| compound | space group | case | method | remark | result | measured |
|---|---|---|---|---|---|---|
| K₂Sn(SO₄)₂ | R-3m | - | r2SCAN meta-GGA | - | formation enthalpy -1.78 eV/atom | - |
| Ti₂NiB₂ | Cmmm | - | r2SCAN meta-GGA | - | B0 213 GPa | - |
| ScSiS₃ | P-31m | V_S⁰, S-rich | r2SCAN meta-GGA | - | formation enthalpy 3.31 eV | - |
| BaSrSb3 | Pnna | (101) surface | r2SCAN+rVV10 | - | E_surf 0.53 J/m² | - |
| Nd₃TaO₇ | C222₁ | - | r2SCAN meta-GGA | - | cell volume per atom 14.7 Å³ per atom | volume = 14.38 Å³/atom (298 K, diffraction) |
| MgIn2SnAs4 | I-42m | - | r2SCAN meta-GGA | - | ρ 4.97 g/cm3; formation energy ΔEcp relative to the most competing phases 0 meV/atom; energy of cohesion 3.06 eV/atom | - |
| Hf3FeN | Cmcm | (130) surface | r2SCAN meta-GGA | - | E_surf 1.96 J/m² | - |
| Ag₁₆Sn₇WTe₈S₁₆ | Fmm2 | element: Sn | r2SCAN+rVV10 | - | ¹¹⁹Sn ΔδIS (max − min over sites) 0.30 mm/s; ¹¹⁹Sn quadrupole splitting 0.83 mm/s | - |
| Cu₁₂PtO₄(PO₄)₃ | Cm | - | r2SCAN meta-GGA | the magnetic order is undecided | net spin moment 0.03 Bohr magnetons per atom | - |
| Zr₃Co₈Cu | R3m | - | r2SCAN meta-GGA | - | G 38 GPa; Young's modulus of elasticity 106 GPa | - |
| Sr₃AgZr₄(AsO₄)₈ | P1 | - | r2SCANh | - | calculated VBM–CBM gap 1.49 eV | - |
| LiNb₇O₁₂ | P2₁/c | - | HSE06 hybrid DFT | - | calculated min. direct gap 0.71 eV | - |
| monoclinic aluminum orthoniobate(001) slab | - | - | band alignment (HSE06, as a correction to r2SCAN+rVV10) | - | limiting carrier injection barrier from rutile TiO₂ (HSE06) 0.00 eV; hole barrier height from rutile TiO₂ (HSE06) 0.00 eV; electron barrier height Φe from rutile-phase TiO₂ at the lowest-energy face calculated with HSE06 1.73 eV | - |
| Ni5Ir | C2/m | - | r2SCAN+rVV10 | - | B0 245 GPa | - |
| ZrNb2C2 | Immm | (001) surface | r2SCAN meta-GGA | - | electron work function 2.56 eV | - |
| cubic barium difluoride | Fm-3m | - | r2SCAN+rVV10 | - | ρ 4.97 g/cm3; formation energy ΔEcp relative to the most competing phases -836 meV/atom; energy of cohesion 5.56 eV/atom | density = 4.88 g/cm³ (single crystal), cohesive energy = 5.31 eV per atom (heats of formation) |